Computed values

WC run on LiCu3TiTe4 (#215), under biaxial strain of +4.5% in the (111) plane, other dimensions fixed finished: calculated E_gap = 0.98 eV; vs experiment: unstrained LiCu3TiTe4 (P-43m): band gap 1.34 eV (powder, diffuse reflectance)
GW (G₀W₀@r2SCAN) run on Al2Se2S (#8), lattice parameters set to Ga2Se2S values finished: calculated lowest direct bandgap = 3.643 eV
rVV10 run on SnBi4S7 (#164) finished: ΔH_f = -0.51 eV atom⁻¹
DD-r2SCANH run on Cs4SeTe (P4/mmm) finished: calculated lowest direct bandgap = 3.501 eV
AM05 run on Cu3AuSn2 (#164) finished: density of states N(E) averaged over approximately E_F ± 0.2 eV = 0.346 states/eV per atom
DD-r2SCANH run on PtSn3S8 (R-3m) finished: calculated lowest direct bandgap = 2.215 eV
r2SCAN run on Ba2As (#139), biaxial ε_∥ = -1.5%, (100) plane finished: density of states N(E) averaged over approximately E_F ± 0.2 eV = 0.547 states/eV per atom, energy difference ΔE with respect to the unstrained lattice = 3.866 meV/atom, mean in-plane stress (negative in compression) = -1.131 GPa
r2SCAN run on ordered ScTe0.5Se1.5 (#1), biaxial ε_∥ = -1.5%, (010) plane finished: volume per atom = 25.8 Å3/atom